Simulation summary

The Ga_W defect in a sheet of tungsten selenide WSe2 (1 of 12 replaced) was studied in GGA-PBEsol, where its work function equals 4.86 eV. Hf3Zr3C2N4 (space group Pm, No. 6) was studied in r2SCAN meta-GGA, where its density of states within about 0.4 eV of the Fermi level equals 0.259 states/eV per atom and its energy of mixing from Hf3CN2 and Zr3CN2 in the P21/m structure equals 5.164 meV/atom. Within GGA-PBE, a (010) slab of lithium cobalt fluoride LiCoF4 (space group P21/c, No. 14) (film thickness 4.8 Å) (remark: not the ground state) is found to have a mean distance to the nearest neighbour of 1.843 Å, a distance between the film's outermost nuclei of 4.368 Å and a shortest distance between two atoms of 1.798 Å. Ta3NbP4 (space group C2) was studied in PET-MAD-S 1.6 (machine-learned potential), where its transverse speed of sound in a polycrystal equals 3.148 km/s and its elastic Debye temperature equals 415.1 K. Within optB88-vdW, the neutral Ga_In defect (site 1 of 3) in indium gallium phosphide InGaP2 (space group Pm, No. 6) (24-atom supercell, elemental reference states) (remark: doubtful: it includes the strain energy of another functional's geometry) is found to have a formation energy of -0.61 eV. The (100) surface of FeAlF5 (space group Immm) (9.0 Å film) was studied in GGA-PBE, where its mean distance to the nearest neighbour equals 1.828 Å, its distance between the film's outermost nuclei equals 7.795 Å and its shortest distance between two atoms equals 1.733 Å. A sheet of TaSe2 (space group P63/mmc) (3 layers) was studied in PBE+D3(BJ), where its mean distance to the nearest neighbour equals 2.597 Å, its height between the outermost atoms equals 16.09 Å and its mean spacing of the layers equals 6.358 Å. A (110) film of LuSe (about 10 Å thick, with Sn for the outermost Lu) was studied in GGA-PBEsol, where its work function equals 3.58 eV. Within GGA-PBEsol, the As_Ge defect (site 3 of 4) in SnSi3Ge4 (space group P3m1, No. 156) (1 of 16 replaced) is found to have a substitution energy of 0.45 eV. A sheet of Bi2OS2 (space group P4/nmm, No. 129) (2 ML) was studied in DFT-LDA, where its computed band gap equals 0.61 eV. When Bi2OS2 (P4/nmm) is measured, the optical gap is 0.99 eV (from a Tauc plot that assumes a direct transition, at an unstated temperature, by diffuse reflectance, on a powder). GaAlNAs (space group R3m, No. 160) was studied in GGA-PBE, where its lattice constant a equals 3.626 Å and its lattice constant c equals 18.07 Å. The (100) surface of VMoCo2Si2 (space group Pmn21) (5.3 Å film) was studied in DFT-LDA, where its work function equals 5.04 eV.